At the r²SCAN+D3(BJ) level, CsSrBiBr6 (P312) (remark: doubtful: it includes the strain energy of another functional's geometry) shows a formation energy from the elements of -1.83 eV/atom.

According to r²SCAN+SOC, BaSi2 (#194) has a formation energy from the elements of -0.43 eV/atom. Experiment gives BaSi2 (Pnma) a formation enthalpy of -36.6 kcal/mol (298 K).

At the MACE-MPA-0 (machine-learned potential) level, Sr2Ge4Sb3As (#8) shows a formation energy from the elements of -0.29 eV/atom.

According to PET-OMAD-S (machine-learned potential), AlSc6N7 (#139) has a formation energy from the elements of -1.95 eV/atom.

According to DFT (PBEsol), BaNi (P63/mmc) has a formation energy from the elements of 0.03 eV/atom.

According to PET-OMat-S (machine-learned potential), MgY4Ga3 (P4/mmm) has a formation energy from the elements of -0.49 eV/atom.

At the rSCAN level, Al3Ir2Rh (#123) (remark: doubtful: it includes the strain energy of another functional's geometry) shows a formation energy from the elements of -1.05 eV/atom.

According to MS-PBEl, AuW5 (#65) has a formation energy from the elements of 0.25 eV/atom.

At the PET-MAD-S 1.6 (machine-learned potential) level, HfPt2 (I4/mmm) shows a formation energy from the elements of -1.11 eV/atom.

At the PET-OMAD-S (machine-learned potential) level, NaGeP (#186) shows a formation energy from the elements of -0.30 eV/atom.

At the DFT (PBEsol) level, Al2BaSiSe6 (#1) shows a formation energy from the elements of -1.02 eV/atom.

According to SevenNet-l3i5 (machine-learned potential), RhIrHfMg (#216) has a formation energy from the elements of -0.88 eV/atom.

At the DFT (PBEsol) level, InLu3C2F4 (#8) shows a formation energy from the elements of -2.07 eV/atom.

At the MS2 level, Hg2Zn2SSeTe2 (#42) (remark: doubtful: it includes the strain energy of another functional's geometry) shows a formation energy from the elements of -0.31 eV/atom.

At the DFT (LDA) level, Ti3Se5Te (#156) (remark: doubtful: it includes the strain energy of another functional's geometry) shows a formation energy from the elements of -1.07 eV/atom.

According to BEEF-vdW, Zn3SSe2 (Immm) has a formation energy from the elements of -0.44 eV/atom.

At the hybrid DFT (HSE06) level, Cu4Mo (#87) shows a formation energy from the elements of 0.42 eV/atom.

According to WC, AgGeNS (C2/c) (remark: doubtful: it includes the strain energy of another functional's geometry) has a formation energy from the elements of 0.15 eV/atom.

According to PET-MAD-S 1.6 (machine-learned potential), NbWTi2C4 (#99) has a formation energy from the elements of -0.69 eV/atom.

According to DFT (PBEsol), WB4 (#194) has a formation energy from the elements of -0.27 eV/atom.

According to hybrid DFT (HSE06), AlCuTa (#74) has a formation energy from the elements of -0.29 eV/atom.

According to BEEF-vdW, SnZnAsSb (#160) has a formation energy from the elements of -0.10 eV/atom.

At the optB88-vdW level, AgIrTi4 (#123) shows a formation energy from the elements of -0.40 eV/atom.

According to DFT (LDA), orthorhombic perovskite PbSrO3 (remark: doubtful: it includes the strain energy of another functional's geometry) has a formation energy from the elements of -2.14 eV/atom. In the lab, it shows a formation enthalpy of -949.4 kJ/mol (powder, 298.15 K, isoperibol solution calorimetry in 6M HCl).